Calculated properties

Formula; Symmetry; System; Theory; Remark; Result; measured
V4WRu; P4/mmm; -; rMS-RPBEl; -; calculated band gap 0.0 eV; -
Pd₂Tl₃; P3̄m1, no. 164; -; r2SCAN; without LO-TO splitting; top zone-centre optical mode 142 cm^-1; -
Lu₂Zr₂O₇; C2/m, no. 12; -; PET-MAD-S 1.6 (machine-learned potential); -; lowest ω_opt(Γ) (< 0 if imaginary) 55.44 cm^-1; -
Ga₂Al₂N₃P; Cmm2, no. 35; (001) in-plane biaxial strain of +1.5%, no out-of-plane cell relaxation; PBEsol; -; lowest ω_opt(Γ) (< 0 if imaginary) 146.2 cm^-1; -
KLaSe2; P-3m1; -; PET-OMAD-S (machine-learned potential); -; "lowest ω_opt(Γ) (< 0 if imaginary) 69.66 cm^-1; orientation-averaged phonon thermal conductivity at 300 K 1.580 W/(m K); basal-plane (⊥ c) lattice thermal conductivity at T = 300 K 1.780 W/(m K); phonon thermal conductivity along the c-axis at 300 K 1.179 W/(m K); average κL at 300 K (isotopically pure) 1.589 W/(m K)"; -
Mg₂ZnCdTi₂O₈; Imm2, no. 44; -; r2SCAN+D3(BJ)-ATM; -; enthalpy of formation -2.7 eV/atom; -
La3N2; R-3m; -; rVV10; -; bulk modulus B 55 GPa; -
NiAu3; I4/mmm; -; OFR2; -; enthalpy of formation 0.1 eV/atom; -
MgTi₅; P6̄m2, no. 187; -; r2SCAN-L; -; mean density of states in a window of roughly ±0.2 eV centred on EF 0.978 states/eV per atom; -
Ru₃As₇P₅; P1, no. 1; -; r2SCAN+D3(BJ)-ATM; -; alloy formation enthalpy from the P1̄ parent compounds RuP₄ and RuAs₄ 32.81 meV/atom; -
SrPdO₃; C2/m, no. 12; +1% equibiaxial strain in (010); PET-OMAD-S (machine-learned potential); -; cell volume per atom 14 Å³/atom; -
TiGe; P-6m2; -; r2SCAN+rVV10; -; "mean density of states in a window of roughly ±0.2 eV centred on EF 0.448 states/eV per atom; spin polarization ratio near the Fermi energy 80.50 %; maximum spin magnetic moment on a single atom 0.958 μ_B"; -
TiTa₂CN₂; P3m1, no. 156; -; HSE06; -; enthalpy of formation -1.0 eV/atom; -
Sr2GeO4; P21/m; at 4 GPa; r2SCAN+D3(BJ)-ATM; -; cell volume per atom 15 Å³/atom; -
Cs2ZnGeCl6; Fm-3m; -; PBEsol; doubtful: two programs disagree under PBEsol; cell volume per atom 26 Å³/atom; -
2H-ScCuO₂; -; at 5 gigapascals; PBEsol; -; cell volume per atom 12 Å³/atom; ScCuO2 (P63/mmc) at ambient pressure: volume = 12.79 Å³/atom (250 K, diffraction)
Cd3BeS2Te2; R3m; -; PBEsol; -; "c44 14.44 GPa; VRH Poisson's ratio 0.347; longitudinal acoustic velocity (polycrystalline average) 3.831 km/s; polycrystalline transverse sound velocity 1.853 km/s; Debye temperature (elastic) 208.9 K"; -
RbLi2Sb; R3m; -; WC; -; enthalpy of formation -0.6 eV/atom; -
Ba₂Sr₂As₂O; I4/mmm, no. 139; -; r2SCAN; -; enthalpy of formation -1.9 eV/atom; -
LaMnNbO₆; P312, no. 149; -; PBEsol; doubtful; electron band mass 5.50 m0; -
Ba4Tl3InBiAs3; Cm; -; LDA; doubtful: it includes the strain energy of another functional's geometry; alloy formation enthalpy from the Cm parent compounds Ba₄Tl₃InAs₄ and Ba₄Tl₃InBi₄ 9.509 meV/atom; -
cubic HgTe; F4̄3m, no. 216; at 2 gigapascals; Stillinger-Weber (force field); -; cell volume per atom 32 Å³/atom; HgTe (F-43m) at ambient pressure: volume = 33.50 Å³/atom (diffraction)
ordered In₀.₅Al₀.₅P; P3m1, no. 156; +1.5% equibiaxial strain in (0001); HSE06; -; calculated min. direct gap 2.275 eV; In0.5Al0.5P (alloy, F-43m): smallest direct gap = 2.69 eV (film, 5 K)
ZrPd₃Au₂; Cmmm, no. 65; +2% equibiaxial strain in (001); EAM (force field); -; "E(ε) − E(0) 1.587 meV/atom; ⟨σ∥⟩ (tension positive) 0.679 GPa"; -